compound  symmetry  system  method  remark  result  lab value
Li₁₃Co₆FeO₂₀  No. 8  -  r2SCAN+U  the magnetic order is undecided  magnetic moment 0.0 μB per atom  -
ordered In₀.₇₅Ga₀.₂₅Br  No. 25  -  r2SCAN+rVV10  -  magnetic moment 0.0 μB per atom  -
magnesium tellurite (MgTeO₃)  No. 148  -  vdW-DF3-opt2  -  calculated excess of a free layer's least direct gap over its band gap 0.13 eV; depth of a free layer's highest filled level below the vacuum's 5.42 eV; step in the vacuum level across a free layer 0.00 eV; calculated excess of a free layer's band gap over the crystal's 0.85 eV; net moment of a free layer 0 μB per nm²  -
calcium silicon nitride (CaSiN₂)  No. 152  -  an optimally tuned hybrid (PBE-based)  -  calculated excess of the least direct gap over the band gap, by the optimally tuned hybrid 0.41 eV; tuned share of exact exchange at short range 24.6 %; spread of the Wannier function that it's tuned on 2.61 Å²  -
LiNi₃Fe₂O₈  No. 166  -  r²SCAN  -  largest atomic moment 3.51 μB; magnetisation 0.00 T; lead of parallel spins over the best other order -106 meV per magnetic atom  -
LiLa2SbO6  P21/c  -  PBE  -  magnetic moment 0.0 μB per atom  -
Sc₂Pt₂In  No. 127  along: 1 0 0  r²SCAN  -  ideal tensile strength 11.7 GPa; tensile strain at the peak stress 24 %  -
ZrNi₄P₂  No. 136  -  PBE  -  density 7.46 g/cm³; energy above competing phases -31 meV/atom; cohesive energy 5.42 eV/atom; states at Fermi level 0.90 per eV per atom  -
Na₅Fe₃O₈  No. 1  -  r2SCAN+U  -  largest atomic moment 3.74 μB; magnetisation 0.17 T; lead of parallel spins over the best other order -88 meV per magnetic atom  -
PbVO(BO₃)  No. 62  -  r²SCAN  -  volume 13 Å³ per atom  -
cubic potassium hexafluoroantimonate  -  -  DD-r2SCANH with spin-orbit coupling  -  excess of the least direct gap over the band gap by DD-r2SCANH 0.06 eV  -
CsKCuSb  No. 63  -  HSE06  -  calculated least direct gap 1.33 eV  -
Zr₈O₃  No. 139  -  r²SCAN  -  bulk modulus 145 GPa  -
alpha-cesium perrhenate  No. 141  -  optB86b-vdW  -  formation energy -2.0 eV per atom  CsReO4 (Pnma): formation enthalpy = -1076 kJ/mol (298 K)
K2Zn2W3O12  C2  -  r²SCAN  -  calculated band gap 4.6 eV  -
La₂NiRhO₆  No. 11  -  r2SCAN+U  -  magnetic moment 0.0 μB per atom  -
Ag₂PO₃  No. 162  -  HSE06  -  calculated band gap 2.6 eV  -
aluminum hydroxide (Al(OH)₃)  No. 161  -  PBEsol, harmonic  -  lowest optical phonon at Γ (negative if imaginary) by PBEsol 98 cm⁻¹; highest phonon at Γ without the LO shift by PBEsol 3396 cm⁻¹; lowest phonon among the waves that double the cell (negative if imaginary) by PBEsol 128 cm⁻¹; most imaginary phonon (negative, or 0 if there is none) by PBEsol 0 cm⁻¹; top of the phonon spectrum by PBEsol 3417 cm⁻¹; mean phonon frequency by PBEsol 964 cm⁻¹  Al(OH)3 (gibbsite, P21/c): highest zone-centre phonon = 3620 cm⁻¹ (powder, infrared spectroscopy)
Rb₂NaBiCl₆  No. 225  -  HSEsol  -  calculated least direct gap 4.81 eV; calculated band gap with spin-orbit coupling 3.71 eV; density 3.32 g/cm³; energy above competing phases 27 meV/atom  -
Y₂CuCoO₆  No. 11  -  r2SCAN+U  -  volume 11 Å³ per atom  -
chromium disulfide (CrS₂)  No. 13  -  PBE  -  density 3.16 g/cm³; energy above competing phases 107 meV/atom; cohesive energy 3.99 eV/atom  -
Y₃Pt₅Al₆  No. 164  -  r²SCAN  -  magnetic moment 0.0 μB per atom  -
CsCu2I3  I-4  -  r2SCAN+rVV10  -  density 4.88 g/cm³; cohesive energy 2.94 eV/atom  CsCu2I3 (Cmcm): density = 5.01 g/cm³ (single crystal)
sodium hexafluorophosphate (NaPF₆)  No. 148  -  PBE  -  magnetic moment 0.0 μB per atom  -
Ca₄In₂Te₅  No. 166  -  r²SCAN  -  formation energy -1.5 eV per atom  -
wurtzite manganese(II) oxide  -  -  r2SCAN+U+rVV10  -  largest atomic moment 4.00 μB; magnetisation 0.00 T; lead of parallel spins over the best other order -147 meV per magnetic atom  MnO (Fm-3m): ordered moment = 4.79 μB (for Mn)
CaCo₃V₄O₁₂  No. 148  -  r2SCAN+U  -  density 5.11 g/cm³; energy above competing phases 58 meV/atom  -
ThUO2N2  R-3m  -  r²SCAN  -  formation energy -2.8 eV per atom  -
Ta₂Ni₉Zn  No. 123  -  r²SCAN  -  density 11.34 g/cm³; energy above competing phases 8 meV/atom; cohesive energy 5.22 eV/atom; states at Fermi level 0.10 per eV per atom  -
dysprosium tungstate (Dy₂W₃O₁₂)  No. 15  -  G0W0@r2SCAN  4f levels left out  least direct gap by G0W0 from r2SCAN 5.96 eV; excess of the least direct gap over the band gap by G0W0 from r2SCAN 0.05 eV  -
L12 MnPt3  Pm-3m  double counting: fixed, kelvin: 600  PBEsol+DMFT at 600 K with a fixed double counting  -  magnetic ions' share of the states at the poorer edge of the gap by DMFT, taken as 0 if there is no gap or a wide band sets it 0.0 %  -
Ca2As  I4/mmm  -  r2SCAN+rVV10  -  volume 27 Å³ per atom  -